DFT results

Task: estimate the PBEsol result for GaAs (P = 2 GPa).
Answer: calculated energy band gap 0.6 eV
As measured, GaAs (sphalerite, F-43m) at ambient pressure has a band gap of 1.43 eV (at Γ).

Q: What does LAK give for rutile MgF2 [P42/mnm] (+2% uniaxial strain along [001], other dimensions held)?
A: The calculated energy band gap is 7.8 eV.
Measurements on unstrained MgF2 (P42/mnm) find a band gap of 12.4 eV (reflectance).

Q: What does HSE06@PBE give for 2H-Si ((0001)-plane biaxial strain: +3%)?
A: The calculated energy band gap is 0.9 eV.
In the lab, unstrained Si (4-layer polytype, P63/mmc) shows a band gap of 1.2 eV (optical transmission).

Task: estimate the PBEsol result for CaF2-type NiSi2.
Answer: calculated energy band gap 0.0 eV

Task: estimate the LDA (VWN)+SOC result for TiNi2Sn [Fm-3m] (at 8 GPa).
Answer: calculated energy band gap 0.0 eV
Measurements on TiNi2Sn (Heusler, Fm-3m) at ambient pressure find a band gap of 0 eV (a metal, no gap).

Q: What does PBEsol give for Ga3N2P [P3m1]?
A: The calculated energy band gap is 0.0 eV.

Q: What does PBE0 give for ZrSiC2 [P3m1, no. 156] (-4.5% biaxial strain in (0001), no Poisson relaxation)?
A: The calculated energy band gap is 1.5 eV.

Task: estimate the RPBE result for dolomite CaMgC2O6.
Answer: calculated energy band gap 5.0 eV